Computed values

PBEsol gives TaFePtPd in I-4m2, No. 119 an isotropic aggregate VP of 4.902 km s⁻¹, a polycrystalline transverse sound velocity of 2.514 km s⁻¹ and a θD from the mean sound velocity of 345.1 K.
PBEsol gives FrCs2I3Cl6 in C2/m a ΔEf of -1.26 eV per atom.
HISS+SOC gives Cu2CdSnSTe3 in Cm, No. 8 (at 1 GPa) a theoretical Eg of 1.09 eV.
LDA gives CdAlPS in R3m a ΔEf of -0.67 eV per atom.
r²SCAN predicts that TiAl2 in Cmcm, No. 63 has a D(E) averaged from about 0.2 eV below to about 0.2 eV above EF of 0.676 states/eV per atom.
HSE12s gives BaZnSi in P6_3/mmc, No. 194 an atomic volume of 27.3 Å³ per atom. As measured, BaZnSi (P63/mmc) has a volume of 26.90 Å³/atom (diffraction).
DD-r2SCANH gives Al4CN2O in I-42m (at 12 GPa) a theoretical Eg of 3.77 eV.
rev-vdW-DF2 gives BaSrMgSb2 in Cmc21 (remark: doubtful: it includes the strain energy of another functional's geometry) a ΔEf of -1.00 eV per atom.
PET-MAD-S 1.6+D3(BJ) (machine-learned potential) gives Ga9NAs8 in P31m a C44 of 40.17 GPa, a Hill-averaged Poisson ratio of 0.244, an empirically estimated Vickers hardness of 6.804 GPa, an isotropic aggregate VP of 4.929 km s⁻¹, a polycrystalline transverse sound velocity of 2.869 km s⁻¹ and a θD from the mean sound velocity of 344.0 K.
r²SCAN predicts that MgHgSn2P4 in I-4, No. 82 (+0.8% uniaxial strain along [001]) has a lowest zone-centre optic mode frequency (negative when imaginary) of 52.75 1/cm.
r²SCAN predicts that SrAlF6 in Fm-3m, No. 225 (on the lattice of CaAlF6) has a D(E) averaged from about 0.2 eV below to about 0.2 eV above EF of 1.493 states/eV per atom.
SOGGA gives Zr2AgAuZn2 in P-6m2, No. 187 an atomic volume of 17.0 Å³ per atom.
WC predicts that SrSnSSe in Pmm2, No. 25 has a theoretical min. direct gap of 0.355 eV.
rev-vdW-DF2 predicts that Sn3GeS2Se6 in Pm has a theoretical Eg of 0.00 eV.
r²SCAN predicts that VMo in P4/mmm (3 + 3 superlattice) has a D(E) averaged from about 0.4 eV below to about 0.4 eV above EF of 0.859 states/eV per atom, a free-carrier plasma energy averaged over all directions of 6.572 eV, a Drude plasma frequency for light polarized in the basal plane of 7.108 eV, an intraband plasma frequency ωp (E ∥ c) of 5.339 eV, a directionally averaged resistivity–mean free path product of 6.962 10⁻¹⁶ Ω m² and a basal-plane resistivity scaling figure of merit (ρ0λ) of 5.904 10⁻¹⁶ Ω m².
HSE06 predicts that ZnHgS2 in Pmn21 (-1.5% biaxial strain in the (001) plane) has a theoretical min. direct gap of 1.497 eV.
PBEsol predicts that NbRu5 in P-62m has a bulk modulus B of 307 GPa.
r²SCAN gives ScAgS2 in P-42_1m, No. 113 a C13 of 59.32 GPa, a C33 of 117.3 GPa, a C44 of 40.15 GPa, a Hill-averaged Poisson ratio of 0.296, an isotropic aggregate VP of 5.154 km s⁻¹ and a polycrystalline transverse sound velocity of 2.772 km s⁻¹.
PBEsol predicts that Mg2GeO4 in Fd-3m has an atomic volume of 10.1 Å³ per atom. Experiment gives it a volume of 10.01 Å³/atom (diffraction).
SOGGA gives AgRuGa in Pmmm, No. 47 a D(E) averaged from about 0.2 eV below to about 0.2 eV above EF of 0.558 states/eV per atom, a VRH shear modulus G of 50.67 GPa, a Young's modulus E in the Hill approximation of 135.2 GPa, a free-carrier plasma energy averaged over all directions of 5.709 eV, a directionally averaged resistivity–mean free path product of 10.76 10⁻¹⁶ Ω m² and a Hill-averaged Poisson ratio of 0.335.
MACE-MPA-0 (machine-learned potential) predicts that Ag2CuRu in P4mm has a lowest zone-centre optic mode frequency (negative when imaginary) of 77.63 1/cm.
GW (G₀W₀@r2SCAN) predicts that ScSbO4 in Cmmm, No. 65 has a theoretical Eg of 3.78 eV.
r2SCAN+rVV10 gives Mg6PbO8 in Fm-3m, No. 225 (remark: doubtful) a directionally averaged hole effective mass (harmonic mean) of 1.461 m0.
TM gives ZrTi3Au4 in P4mm, No. 99 a D(E) averaged from about 0.2 eV below to about 0.2 eV above EF of 0.548 states/eV per atom.